Compound & Space group & Functional & Result & experiment \\
\hline
Ag6ZnAl & P4/mmm, #123 & DFT (r2SCAN) & ⟨V_Bader⟩(Ag) 17.8 Å3; ⟨V_Bader⟩(Zn) 13.9 Å3; ⟨V_Bader⟩(Al) 11.9 Å3 & - \\
AgSeS5 & P-1, #2 & r2SCAN+rVV10 & ΔE(VB1–VB2) 0.20 eV & - \\
KBeH3 & P21/c & DFT (r2SCAN) & formation energy from the elements -0.32 eV atom⁻¹ & - \\
BaAg12 & I4/mmm, #139 & DFT (r2SCAN) & formation energy from the elements -0.06 eV atom⁻¹ & - \\
Rb3Cd2MnCl9 & P-3m1, #164 & r2SCAN+U+rVV10 & me* 0.32 m₀ & - \\
K2CuCr2O8·2H2O & P-1, #2 & r2SCAN+U & average spin moment per Cu atom including induced moments 1 μB & - \\
La5Ga3 & I4/mcm, #140 & DFT (r2SCAN) & ħω_p 2.06 eV; root-mean-square Fermi velocity 2.40 ×10⁵ m/s; ρ0 × λ 31.0 ×10⁻¹⁶ Ω m²; ωp,min 1.93 eV; ħω_p (max) 2.29 eV; ρλ along the most favorable axis 27.4 ×10⁻¹⁶ Ω m² & - \\
Ba4MnRuO8 & Cmmm, #65 & r2SCAN+U & me* 0.60 m₀ & - \\
tungsten hemiboride & I4/mcm, #140 & DFT (r2SCAN) & σ_abs/V for a small spherical nanoparticle in water at λ = 400–700 nm 11 μm²/μm³; σ_abs/V for a small spherical nanoparticle in water at λ = 700–1350 nm 6.0 μm²/μm³ & - \\
YZr2Ru & Immm & DFT (r2SCAN) & imaginary part of the interband dielectric function at 0.5 eV 40; imaginary part of the interband dielectric function at 0.75 eV 44; imaginary part of the interband dielectric function at 1 eV 36; imaginary part of the interband dielectric function at 1.25 eV 32; imaginary part of the interband dielectric function at 1.5 eV 27; imaginary part of the interband dielectric function at 2 eV 22 & - \\
Zr4SiTe5 & C2/m, #12 & r2SCAN+rVV10 & single-crystal elastic constant C46 -6.2 GPa & - \\
Cu2O2F & C2/c, #15 & DFT (r2SCAN) & absolute value of the nuclear quadrupole coupling constant of oxygen 7.66 MHz; maximum oxygen nuclear quadrupole resonance (NQR) frequency 2.25 MHz; EFG tensor eigenvalue Vzz for F -10.5 ×10²¹ V/m²; ηQ(F) 0.77 & - \\
RbAgBrCl & Cmcm, #63 & r2SCAN+rVV10 shifted to the HSE06 gap & n (E ∥ a, λ = 589 nm) 1.83; RI at 589 nm (along b) 1.88; nc(589 nm) 1.93 & - \\
AgRu(SO4)2 & C2/m, #12 & DFT (r2SCAN) & single-crystal elastic constant C44 28.3 GPa; single-crystal elastic constant C55 17.7 GPa; single-crystal elastic constant C66 33.0 GPa; single-crystal elastic constant C15 14.4 GPa; single-crystal elastic constant C25 19.4 GPa; single-crystal elastic constant C35 17.9 GPa & - \\
Y4CuAg & P4/mmm, #123 & DFT (r2SCAN) & avg. Bader charge (Y) 0.97 e; avg. Bader charge (Cu) -1.82 e; avg. Bader charge (Ag) -1.73 e & - \\
Na2HPO3·5H2O & Pmn21, #31 & r2SCAN+SOC & valence-band spin-splitting energy 0.00 meV; spin-splitting energy ΔE (CB) 0.00 meV & - \\
Hf2NbB6 & P6/mmm & DFT (r2SCAN) & EFG tensor eigenvalue Vzz for Hf 8.96 ×10²¹ V/m²; ηQ(Hf) 0.00; absolute value of the nuclear quadrupole coupling constant of hafnium 730 MHz; maximum hafnium nuclear quadrupole resonance (NQR) frequency 156 MHz; EFG tensor eigenvalue Vzz for Nb 5.63 ×10²¹ V/m²; ηQ(Nb) 0.00 & - \\
Sc2Mn3Ru & C2/m, #12 & DFT (r2SCAN) & nearest-neighbour spacing d(Mn–Mn) 2.52 Å; distance between the nearest manganese and ruthenium atoms 2.61 Å; distance between the nearest scandium and ruthenium atoms 2.88 Å & - \\
K3La3SnS8 & R-3m & r2SCAN+rVV10 & number of 3p electrons per potassium atom in filled states 6.0; normalized first moment of the occupied K 3p projected density of states about the VBM -12.36 eV; number of 5d electrons per lanthanum atom in filled states 1.7; number of 4f electrons per lanthanum atom in filled states 0.2; normalized first moment of the occupied La 4f projected density of states about the VBM -0.58 eV; number of 5s electrons per tin atom in filled states 1.2 & - \\
Rb6Zn2O5 & C2/m & DFT (r2SCAN) & distance between the nearest zinc and oxygen atoms 1.87 Å; distance between the nearest rubidium and oxygen atoms 2.71 Å & - \\
LiRhCu6 & P-6m2, #187 & DFT (r2SCAN) & ħω_p 4.36 eV; root-mean-square Fermi velocity 4.48 ×10⁵ m/s; ρ0 × λ 12.3 ×10⁻¹⁶ Ω m²; ωp,min 4.22 eV; ħω_p (max) 4.63 eV; ρλ along the most favorable axis 11.3 ×10⁻¹⁶ Ω m² & - \\
MnAu5 & P4/mmm, #123 & DFT (r2SCAN) & lightness (L*) 82; a* value 12; b* value 14; chroma C* 18 & - \\
B2 NiGa & Pm-3m & DFT (r2SCAN) & mean atomic volume 11.9 Å3/atom & volume 12.02 Å³/atom (diffraction) \\
Rh2GeSb & Pmn21 & DFT (r2SCAN) & avg. Bader charge (Rh) -0.46 e; avg. Bader charge (Ge) 0.36 e; avg. Bader charge (Sb) 0.56 e & - \\